Simulation summary

| formula | symmetry | method | remark | energy of formation [eV per atom] | experiment |
|---|---|---|---|---|---|
| Na3Sb | Pmm2 | DFT-LDA | - | -0.2 | Na3Sb (hexagonal, P63/mmc): formation enthalpy -227 kJ/mol (298 K) |
| barium bismuth lead sulfide Ba₂BiPbS₆ | C2/m, no. 12 | GGA-PBEsol | - | -1.0 | - |
| Gd₂GeAs₂ | Ibam, no. 72 | PBE+U | - | -0.8 | - |
| Zn₆Se₃TeS₂ | P2, no. 3 | r2SCAN meta-GGA | - | -0.6 | - |
| In₂Ga₄P₅As | Cm, no. 8 | PET-OMAD-S+D3(BJ) (machine-learned potential) | - | -0.3 | - |
| Sc-Mn-Co compound ScMnCo | Imma, no. 74 | r2SCAN meta-GGA | not the ground state; doubtful: it includes the strain energy of another functional's geometry | -0.1 | - |
| MgS | F-43m | MACE-MPA-0 (machine-learned potential) | - | -1.4 | MgS (rock-salt, Fm-3m): formation enthalpy -351 kJ/mol (298 K) |
| W-Ag compound WAg | Cmmm, no. 65 | GGA-PBE | - | 0.7 | - |
| Ag-In-Sn compound AgIn₂Sn₂ | I4/mmm, no. 139 | GGA-PBEsol | - | 0.0 | - |
| lanthanum iron selenide LaFeSe₃ | R3m, no. 160 | GGA-PBE | - | -0.9 | - |
| Li₃PSeS₃ | Amm2, no. 38 | RPBE | doubtful: it includes the strain energy of another functional's geometry | -0.8 | - |
| hafnium molybdenum silicide HfMoSi | F4̄3m, no. 216 | PET-OMat-S (machine-learned potential) | - | 0.4 | - |
| NbMoSe₂Te₂ | P3m1, no. 156 | PBE+D3(BJ) | - | -0.5 | - |
| alpha-quartz GeO₂ | P3₂21, no. 154 | r2SCAN meta-GGA | doubtful: it includes the strain energy of another functional's geometry | -1.7 | formation enthalpy -550 kJ/mol (298 K, thermochemical tables) |
| ordered Hg₀.₆₂₅Zn₀.₃₇₅S₀.₅Se₀.₅ | Cm, no. 8 | DFT-LDA | doubtful: it includes the strain energy of another functional's geometry | -0.4 | - |
| GeSn₂ | P3̄m1, no. 164 | PET-OMat-S (machine-learned potential) | - | 0.0 | - |